DFT results

## Cd2ZnTe3 (P3m1)
DFT (PBE) results
volume: 34.0 Å³/atom

## InGaSb2 (Cm), (010) surface, 11.4 Å film
DFT (PBEsol) results
mean distance to the nearest neighbour: 2.871 Å
distance between the film's outermost nuclei: 9.430 Å
shortest distance between two atoms: 2.813 Å

## Si7Ge (P-43m), neutral Ge-on-Si antisite (next to 1 Ge and 3 Si), 32-atom cell, Ge-rich
DFT-LDA results
remark: doubtful: it includes the strain energy of another functional's geometry
defect formation energy: -0.01 eV

## 1T-TiSe₂ (P3̄m1, #164), 2D sheet, 4 layers thick
r2SCAN+D3(BJ) results
mean distance to the nearest neighbour: 2.547 Å
height between the outermost atoms: 21.23 Å
mean spacing of the layers: 6.059 Å

## Ge3 N8 Zr3 (R3, #146)
LAK results
calculated widest gap near the Fermi level: 1.853 eV
calculated gap between filled and empty levels: 1.853 eV

## FeB4 (Pnnm), (010) surface, 5.3 Å film
DFT (PBE) results
remark: doubtful
mean distance to the nearest neighbour: 1.733 Å
distance between the film's outermost nuclei: 4.651 Å
shortest distance between two atoms: 1.616 Å

## Co6 Fe4 Mn5 Ni1 (Fmmm, #69)
PET-OMat-S (machine-learned potential) results
transverse speed of sound in a polycrystal: 3.463 km/s
elastic Debye temperature: 512.4 K

## S1 Se1 Si1 (P3m1, #156), 2D sheet, 5 layers thick
r2SCAN+D3(BJ) results
remark: doubtful
work function: 6.25 eV

## Cr3Fe2 (C2/m), (100) surface, 17.1 Å film
DFT-LDA results
remark: doubtful
net moment: 0.50 μB/atom

## corundum-type In2O3 (R-3c), (0001) surface, 7.4 Å film
PBEsol+D3(BJ) results
calculated smallest direct gap: 1.499 eV
experiment: bulk In2O3 (cubic, Ia-3): band gap = 2.8 eV

## B1 In1 N2 (P4̄m2, #115), Cd_In, 1-in-8 replacement
DFT (PBE) results
substitution energy: 0.80 eV

## O3 Sc2(0001) surface (R3̄c, #167), 7.2 Å thick
DFT (PBE) results
electron affinity: 3.45 eV

## N2 Ta1 V1 (Amm2, #38)
DFT (PBE) results
energy of formation: -1.13 eV/atom

## Cd1 S1, (112̄0) slab, thickness ~8 Å, Te replacing the outermost S atoms
HSE06@PBE results
calculated smallest direct gap: 2.555 eV

## beta-Mn2V2O7 (C2/m)
LDA+U results
remark: not the ground state
largest spin moment on one atom: 4.448 μB
experiment: Mn2V2O7 (alpha, triclinic, P-1): ordered moment = 5.19 μB (single crystal, for Mn, 4 K, single-crystal neutron diffraction refinement)

## 2H-SiC(101̄0) surface (P6₃mc, #186), d_slab = 8.0 Å, hydrogen termination
RPBE results
ionization energy: 4.92 eV

## ordered Ba₀.₅Ca₀.₅F₂ (R3̄m, #166)
DFT (PBEsol) results
volume: 16.5 Å³/atom

## C4 Hf2 Nb1 Ta1 (C2/m, #12), Va_C⁰ (site 4 of 4), calculated in a cell of 32 atoms
DFT (r2SCAN) results
density of states within about 0.4 eV of the Fermi level: 0.276 states/eV per atom

## S3 Si1 Sn1 (R3c, #161)
WC results
calculated band gap: 0.83 eV

## N4 Pb1 Si2 (I4̄2d, #122), Al_Pb, 1-in-4 replacement
RPBE results
net spin moment of the cell: 1 μB
largest spin moment on one atom: 0.033 μB

## LiSbSn2O6 (R3), In substituting for Sn (site 1 of 2), 1 in 6
rev-vdW-DF2 results
substitution energy: 0.04 eV

## ordered Sc₀.₅Al₀.₅N (P3m1, #156), Va_N⁰ (next to 3 Al and 1 Sc), calculated in a cell of 36 atoms
DFT (PBEsol) results
mean outward shift of the defect site's first shell of neighbours: 0.037 Å
largest shift of a host atom: 0.121 Å

## delafossite CuInO₂
PBE+D4 results
calculated widest gap near the Fermi level: 0.206 eV
calculated gap between filled and empty levels: 0.206 eV

## zinc-blende GaP, Oᵢ⁰, calculated in a cell of 32 atoms
DFT (PBEsol) results
largest shift of a host atom: 0.466 Å

## rhombohedral LaAlO₃ (R3̄c, #167)
DFT (PBEsol) results
static permittivity: 26.7
experiment: static permittivity = 24.32 (rhombohedral perovskite, 0.03 K, coplanar waveguide resonator frequencies)

## O4 Ta1 Y1 (P2₁, #4), N_O (site 2 of 4), 1-in-16 replacement
MACE-MPA-0+D3(BJ) (machine-learned potential) results
substitution energy: 4.34 eV

## Al7P3Sb4 (C2)
vdW-DF-cx results
remark: doubtful: it includes the strain energy of another functional's geometry
energy of formation: -0.31 eV/atom

## ordered BaGe₀.₅Si₀.₅ (Amm2, #38)
WC results
remark: doubtful
mean Fermi velocity: 2.964 10⁵ m/s

## C1 N2 Ta3(010) surface (Amm2, #38), 13.8 Å thick
DFT (PBE) results
density of states within about 0.2 eV of the Fermi level: 0.366 states/eV per atom

## TiPdGe (P-62m), Sb substituting for Ge (next to 6 Pd and 3 Ti), 1 in 9
DFT (PBEsol) results
substitution energy: 0.57 eV

## P1 Sn1 Sr1(100) surface (P4/nmm, #129), 8.6 Å thick
DFT (PBEsol) results
work function: 3.42 eV

## Cl8 Ge1 Pb2 Sn1 (Pm, #6)
revTPSS results
remark: doubtful: it includes the strain energy of another functional's geometry
energy of formation: -1.02 eV/atom